DFT results

Calculations on zinc aluminate spinel in #227 with DD-PBE0 yield a calculated band gap E_g of 7.13 eV.
With PBEsol, we obtain for ScIn₂N₃ in #156 ((0001) plane strained biaxially by +1%) a strain energy of 2.461 meV per atom and a mean in-plane stress σ_∥ (positive = tensile) of 2.651 GPa.
With optB86b-vdW, we obtain for PtNiAl₂ in #119 a (ρλ)_ab of 11.62 10⁻¹⁶ Ω m², a ρλ along the c-axis of 21.32 10⁻¹⁶ Ω m² and a ΔE (vs. Fm3̄m phase) of 45.29 meV per atom.
Calculations on Sc₂NiAl in #123 (with the lattice vectors of Sc₂NiIn) with PBEsol (remark: without LO-TO splitting) yield an ω_max(Γ) of 240 cm^-1.
With TM, we obtain for InGaSb₂ in #160 (remark: doubtful: the cell isn't fully relaxed) a volume of 31.3 Å³ per atom.
Calculations on Co₄Al₄Si₃Ge in #107 with PBEsol+DMFT yield a largest long-lived d-shell local moment in the paramagnetic state of 0.214 Bohr magnetons, a maximum short-time (τ = 0) d-shell moment of 1.332 Bohr magnetons and a ratio of the quasiparticle effective mass to the band mass of 1.347.
Calculations on Ga2B2P3Sb in R3m with r²SCAN yield a calculated density of 4.443 g/cm^3, a mean distance to the closest neighbouring atom of 2.119 Å, an a-axis lattice constant of 3.664 Å, a c-axis lattice parameter of 36.23 Å and an average Ga-site bond length (first coordination sphere) of 2.299 Å.
Calculations on lanthanum lutetium oxide (LaLuO₃) in #156 (pressurized to 6 GPa) with PBEsol yield an a-axis lattice constant of 3.717 Å, a c-axis lattice parameter of 5.725 Å, a calculated density of 8.773 g/cm^3, a mean distance to the closest neighbouring atom of 2.249 Å, a d_min(La–first shell) of 2.299 Å and a maximum first-shell bond length around lanthanum of 2.561 Å.
With PBEsol, we obtain for Cu₂In in #15 a DOS within ~0.4 eV of E_F of 0.281 states/eV per atom and a highest Gamma-point phonon wavenumber of the calculated cell of 213.5 cm^-1.
With MACE-MPA-0 (machine-learned potential), we obtain for Zr2CoAl8 in P4/mmm (remark: without LO-TO splitting) an ω_max(Γ) of 390 cm^-1.
With GFN1-xTB (tight binding), we obtain for 3R-tungsten(IV) selenide (remark: doubtful: it relaxed to a cell whose proportions differ from the given one's by over 8%) a volume of 18.7 Å³ per atom. When WSe2 (P63/mmc) is measured, the volume is 20.26 Å³/atom (diffraction).
With SevenNet-l3i5 (machine-learned potential), we obtain for SrBi₂S₆ in #162 (uniaxial strain ∥ [11̄00]: +2%, transverse dimensions constant) a strain energy of 1.840 meV per atom and a uniaxial stress (tension positive) of 1.035 GPa.